formula & symmetry & case & method & remark & result & measured \\
\hline
XeC2O4F2 & C2/m & under 1.5 GPa pressure & HSE06+D3(BJ) & - & calculated Eg^dir 4.767 eV & - \\
HfZr2TiO8 & C222 & -1.5% biaxial strain parallel to (010) & PBEsol & without LO-TO splitting & highest optical phonon frequency at Γ 834 1/cm & - \\
TaMo2Ni & R-3m & - & r²SCAN+rVV10 & - & formation energy from the elements 0.3 eV/atom & - \\
RbCoGaF6 & P-31c & - & HSE06 & - & net spin moment 0.3 μB/atom & - \\
Be2Si2P3Sb & C2 & in the unit cell of Be2Si2P3As & sX-LDA & - & calculated band gap 0.9 eV & - \\
In3GaAs2Sb2 & Amm2 & - & PET-OMat-S (machine-learned potential) & - & arithmetic mean of the Voigt and Reuss shear moduli 22.88 GPa; Hill-averaged Young's modulus 58.63 GPa; VRH Poisson's ratio 0.281; empirical-model Hv 3.455 GPa; polycrystalline longitudinal elastic wave velocity vl 3.757 km/s; vt (polycrystal) 2.072 km/s & - \\
Sb2SSe2 & P-3m1 & - & rev-vdW-DF2 & - & cell length a 3.997 Å; unit-cell edge length c 9.640 Å; ρ_calc 5.397 g/cm3; average distance from each atom to its closest neighbor 2.824 Å & - \\
HfCrAl6 & P4/mmm & - & PET-OMat-S (machine-learned potential) & - & V/N 16 Å³ per atom & - \\
NbCu7 & Fm-3m & -0.8% biaxial strain in the (001) plane & PBEsol & - & ρ_calc 9.033 g/cm3; average distance from each atom to its closest neighbor 2.578 Å; minimum first-shell distance around Cu 2.578 Å; d_max from Cu to its first coordination shell 2.604 Å; out-of-plane strain normal to (001) 1.129 % & - \\
Ga5AlN2As4 & Cm & - & r2SCAN & - & formation energy from the elements -0.3 eV/atom & - \\
AuSn4InSb4 & P2 & uniaxially strained by -0.5% along [001] & PBEsol & - & V/N 26 Å³ per atom & - \\
SrS & Pm-3m & at 3 GPa & r2SCAN & - & V/N 23 Å³ per atom & SrS (Fm-3m) at ambient pressure: volume = 27.26 Å³/atom (diffraction) \\
InGe2Te3 & Immm & +1.5% biaxial strain parallel to (001) & r2SCAN & - & DOS near EF (about ±0.2 eV) 0.363 states/eV per atom; E_strained − E_unstrained 3.326 meV/atom; average in-plane normal stress (+ tensile, − compressive) 1.298 GPa & - \\
PbO2 & I41/amd & +1% biaxial strain parallel to (100) & optB88-vdW & - & DOS near EF (about ±0.2 eV) 0.523 states/eV per atom & - \\
Bi2S2Te & Immm & - & rev-vdW-DF2 & - & formation energy from the elements -0.2 eV/atom & - \\
Ni3Fe & Pmmn & - & HSE06 & - & DOS near EF (about ±0.2 eV) 0.283 states/eV per atom; degree of spin polarisation around EF -18.62 %; largest single-site spin moment (m_max) 3.402 μ_B & Fe0.25Ni0.75 (Pm-3m): ordered moment = 3.1 μB (single crystal, for Fe, 300 K, atomically ordered, neutron scattering) \\
BaAgTeF & P4/nmm & in the unit cell of EuAgTeF & r2SCAN & - & arithmetic mean of the Voigt and Reuss shear moduli 28.54 GPa; Hill-averaged Young's modulus 76.64 GPa; elastic stiffness constant C11 134.1 GPa; elastic stiffness constant C12 67.18 GPa; elastic stiffness constant C13 70.28 GPa & - \\
Ba4Te3S & Pm-3m & - & PET-OMat-S (machine-learned potential) & - & V/N 42 Å³ per atom & - \\
Pd2AuIn4 & C2/m & - & r2SCAN & - & DOS near EF (about ±0.2 eV) 0.390 states/eV per atom & - \\
SrFeCr2O8 & P-3m1 & uniaxially strained by +1% along [11-20] & HSE06 & - & net spin moment 0.3 μB/atom & - \\
Sc4NiZnAlGa & R3m & - & r2SCAN & - & DOS near EF (about ±0.2 eV) 0.545 states/eV per atom & - \\
Nb & Im-3m & - & TPSS & - & V/N 18 Å³ per atom & volume = 17.98 Å³/atom (diffraction) \\
CaTlO6I & P312 & on the lattice of BaTlO6I & r2SCAN & - & arithmetic mean of the Voigt and Reuss shear moduli 7.11 GPa; Hill-averaged Young's modulus 20.08 GPa; elastic stiffness constant C11 92.55 GPa; elastic stiffness constant C12 89.33 GPa; elastic stiffness constant C13 -0.48 GPa & - \\
Re4S2Te3Se3 & Pm & - & r²SCAN+rVV10 & - & formation energy from the elements -0.2 eV/atom & - \\
Na6Si2O7 & P2/c & - & SevenNet-0 (machine-learned potential) & - & V/N 14 Å³ per atom & - \\
Nb6FeBi2 & P-62m & - & MACE-MPA-0 (machine-learned potential) & - & softest optical mode frequency at q = 0 (negative if unstable) 46.84 1/cm & - \\
ZrTaGa4 & P6/mmm & - & PBEsol & - & formation energy from the elements -0.2 eV/atom & - \\
Hf3Ti2Se9Te & P3m1 & - & rev-vdW-DF2 & - & formation energy from the elements -1.2 eV/atom & - \\
Nb4Au3 & P6/mmm & - & HSE06 & - & formation energy from the elements 0.1 eV/atom & - \\
BaAgSeF & P4/nmm & - & PBEsol & - & elastic-constant Debye temperature TD 235.5 K & - \\
Li4MnTe4 & I-42m & - & PBEsol & - & V/N 26 Å³ per atom & - \\
K4Ca4AsP3 & Amm2 & - & PBEsol & - & V/N 31 Å³ per atom & - \\